DFT results

| crystal | space group | case | method | remark | highest zone-center phonon [cm⁻¹] | lab value |
|---|---|---|---|---|---|---|
| SiC | Pmm2 | - | PET-MAD-S 1.6 (machine-learned potential) | without LO-TO splitting | 947 | SiC (3-layer polytype, F-43m): highest zone-centre phonon 795 cm⁻¹ (Raman) |
| ordered AlAs0.5Sb0.5 | P3m1, trigonal | - | PBE | without LO-TO splitting | 345 | - |
| MoHfN2 | P-6m2, hexagonal | - | PBEsol | without LO-TO splitting | 611 | - |
| ordered Sc0.25In0.25Al0.5N | P3m1, trigonal | (11-20) in-plane biaxial strain of -2.25%, no out-of-plane cell relaxation | PBE | without LO-TO splitting | 809 | - |
| B2 ScAg | Pm-3m, cubic | - | PBEsol | without LO-TO splitting | 167 | - |
| LiCaGa | P-6m2 | - | WC | without LO-TO splitting | 357 | - |
| GeSi5 | P2/m, monoclinic | - | PBEsol | without LO-TO splitting | 502 | - |
| ordered MgS0.5Se0.5 | R-3m, rhombohedral | - | PET-MAD-S 1.6 (machine-learned potential) | without LO-TO splitting | 349 | - |
| zincblende CdS | F-43m, cubic | +1.5% strain applied along the [111] axis | PET-OMat-S (machine-learned potential) | without LO-TO splitting | 215 | CdS (F-43m): highest zone-centre phonon 246 cm⁻¹ (film, 4.1 nm, 100 K, in situ resonant Raman) |
| HfO2 | - | 2D sheet | PET-MAD-S 1.6 (machine-learned potential) | without LO-TO splitting | 564 | - |
| WZ InP | - | - | PET-OMAD-S (machine-learned potential) | without LO-TO splitting | 321 | InP (zincblende, F-43m): highest zone-centre phonon 308.2 cm⁻¹ (4.2 K, quoted from earlier work) |
| Al2GaLuO6 | R3, rhombohedral | - | MACE-MPA-0+D3(BJ) (machine-learned potential) | without LO-TO splitting | 700 | - |
| layered alpha-AlLiO2 | - | (0001) biaxial strain, ε = +0.5% | rigid-ion Morse (force field) | without LO-TO splitting | 843 | - |
| LaAlSi | I41md | -1% biaxial strain in the (001) plane | PBE | without LO-TO splitting | 410 | unstrained LaAlSi (body-centered tetragonal, LaPtGe-type, I41md): highest zone-centre phonon 422 cm⁻¹ (single crystal, 300 K, polarized Raman spectroscopy) |
| CPb3 | P-4m2, tetragonal | - | PET-OMat-S (machine-learned potential) | without LO-TO splitting | 435 | - |
| ordered Ga0.5Al0.5As | P3m1, trigonal | (0001) in-plane biaxial strain of -2.4%, no out-of-plane cell relaxation | GFN1-xTB (tight binding) | without LO-TO splitting | 357 | - |
| PbSe | - | 2D sheet, +1.2% in-plane biaxial strain | GFN1-xTB (tight binding) | without LO-TO splitting | 201 | - |
| RuTa2N3 | P-62m, hexagonal | - | MACE-MPA-0 (machine-learned potential) | without LO-TO splitting | 503 | - |
| PtHfS2Se2 | P3m1, trigonal | - | rev-vdW-DF2 | without LO-TO splitting | 313 | - |
| Ni3Pd2PtFe2 | Pmm2, orthorhombic | - | EAM (force field) | without LO-TO splitting | 279 | - |
| NbBiSr2O6 | Pmm2, orthorhombic | - | rVV10 | without LO-TO splitting | 727 | - |
| wurtzite InSb | - | (11-20) biaxial strain, ε = +0.5% | PBE | without LO-TO splitting | 165 | unstrained InSb (zinc blende, F-43m): highest zone-centre phonon 180 cm⁻¹ (Raman spectroscopy) |
| L12 FePt3 | Pm-3m, cubic | - | EAM (force field) | not the ground state; without LO-TO splitting | 203 | - |
| ordered ZrS1.5Se0.5 | Cm, monoclinic | - | GFN1-xTB (tight binding) | doubtful: it relaxed to a cell whose proportions differ from the given one's by over 8%; without LO-TO splitting | 340 | - |
| Al6P4AsSb | Cm, monoclinic | - | GFN1-xTB (tight binding) | without LO-TO splitting | 421 | - |
| rhombohedral WS2 | - | pressurized to 1 GPa | GFN1-xTB (tight binding) | without LO-TO splitting | 448 | WS2 (P63/mmc): highest zone-centre phonon 438 cm⁻¹ (at 300 K, by infrared reflectance, on a pressed pellet) |
| Al4Mg3 | C2/m, monoclinic | - | PET-MAD-S 1.6 (machine-learned potential) | without LO-TO splitting | 310 | - |
| BiCuO2 | P3m1, trigonal | - | MACE-MPA-0 (machine-learned potential) | without LO-TO splitting | 326 | - |
| BiAuK2 | F-43m, cubic | - | PBE | without LO-TO splitting | 141 | - |
| Janus SnSSe | - | pressurized to 4 GPa | PBE+D3(BJ) | without LO-TO splitting | 314 | - |
| hexagonal close-packed Tl | - | (0001) biaxial strain, ε = +0.5% | r²SCAN | doubtful: the k-mesh, or the interpolation on it, may be too coarse; without LO-TO splitting | 84 | - |
| TiPdAgIn | F-43m | at 4 GPa | PET-OMat-S (machine-learned potential) | without LO-TO splitting | 192 | - |